First-principles data

Within r2SCAN meta-GGA, CdAl2SiN4 [I-42m] (at 10 GPa) is found to have a calculated energy band gap of 3.17 eV.
Within r²SCAN+rVV10, Au2Ca5O8 [I4/mmm] is found to have a reciprocal of the direction-averaged inverse hole effective mass of 1.573 mₑ.
MoSi [P2_13] (using the VSi cell parameters) was studied in HSE06 hybrid DFT, where its lowest optical-branch frequency at the BZ center (negative for an imaginary mode) equals 118.6 cm-1.
AgPF4 [P4/mmm] was studied in DD-RSH-CAM, where its calculated energy band gap equals 4.18 eV.
Cu3AgIr [Cm] ((001) biaxial strain, ε∥ = +3.6%, ε⊥ = 0) was studied in DFT (PBEsol), where its DOS within ~0.2 eV of EF equals 0.594 states/eV per atom, its energy relative to the unstrained structure equals 44.50 meV atom⁻¹ and its average in-plane stress (tensile positive) equals 13.50 GPa.
Within HSE06 hybrid DFT, ZrRu2Si [Fm-3m] (at 1.5 GPa) is found to have a calculated Eg^dir of 0.993 eV.
AgNi6Sb [P-6m2] was studied in PBEsol+SOC, where its DOS within ~0.2 eV of EF equals 1.363 states/eV per atom, its maximum local spin moment equals 0.163 Bohr magnetons and its largest single-atom μ_orb (magnitude) equals 0.016 Bohr magnetons.
AlAg2BS4 [I-4] (+0.75% (001) biaxial strain) was studied in HSE06 hybrid DFT, where its calculated Eg^dir equals 3.399 eV.
Within HISS+SOC, AlIn6As6Sb [R3m] (P = 4 GPa) is found to have an average volume per atom of 26.4 A^3/atom.
Within r²SCAN+SOC, ZnAuLa2 [Pm] is found to have a DOS within ~0.2 eV of EF of 1.005 states/eV per atom and a Fermi-surface average of vF of 2.645 10⁵ m/s.
GaAl4PSb4 [R3m] was studied in r2SCAN meta-GGA (remark: without LO-TO splitting), where its maximum zone-center phonon frequency (no LO-TO splitting) equals 421 cm-1.
Ni2PtCo [P4/mmm] was studied in HSE06 hybrid DFT (remark: doubtful: it relaxed to a cell whose proportions differ from the given one's by over 8%), where its transverse acoustic velocity vT in polycrystalline form equals 2.514 km/s and its Debye characteristic temperature from elastic data equals 357.1 K.
Within vdW-DF-cx, LiNbF6 [Fm-3m] is found to have a calculated Eg^dir of 5.408 eV.
PtAl3 [Pm-3m] was studied in HSE06 hybrid DFT, where its lowest optical-branch frequency at the BZ center (negative for an imaginary mode) equals 98.60 cm-1.
LiIn2BiI6 [R3] was studied in HSE06 hybrid DFT, where its lowest optical-branch frequency at the BZ center (negative for an imaginary mode) equals 18.69 cm-1.
PbHfO3 [C2/m] was studied in DFT (PBEsol), where its average volume per atom equals 15.0 A^3/atom. Measurements on PbHfO3 (Pbam) find a volume of 13.97 Å³/atom (diffraction).
Zn4Ca2S5Se [P3m1] was studied in DFT (PBEsol), where its effective mass of electrons equals 0.18 mₑ.
Li2KF3 [Immm] was studied in GW (G0W0@HSE06), where its calculated Eg^dir equals 11.86 eV.
Within DFT (PBEsol), SnPt2Ti2Si [P-4m2] is found to have a C13 of 132.0 GPa, a C33 of 232.3 GPa, a C44 of 81.61 GPa, a Hill-averaged Poisson ratio of 0.320, a polycrystalline P-wave velocity of 5.122 km/s and a transverse acoustic velocity vT in polycrystalline form of 2.636 km/s.
Na2K2OSe [P4mm] (+0.8% (100) biaxial strain) was studied in DFT-LDA, where its energy relative to the unstrained structure equals 0.454 meV atom⁻¹ and its average in-plane stress (tensile positive) equals 0.589 GPa.
Within MACE-MPA-0 (machine-learned potential), Ta3Ir2NiZnAl2 [Amm2] (remark: without LO-TO splitting) is found to have a maximum zone-center phonon frequency (no LO-TO splitting) of 298 cm-1.
In2Li2Se3Te [C2] (using the Li2Ga2Se3Te cell parameters) was studied in HSE06 hybrid DFT, where its calculated Eg^dir equals 2.566 eV.
Within r²SCAN+D3(BJ)+SOC, ZnBeGe2N4 [I-4] (P = 3 GPa) is found to have a calculated energy band gap of 3.05 eV.
Within optB86b-vdW, ZnLaMg2P3 [P6_3/mmc] is found to have a reciprocal of the direction-averaged inverse hole effective mass of 0.250 mₑ.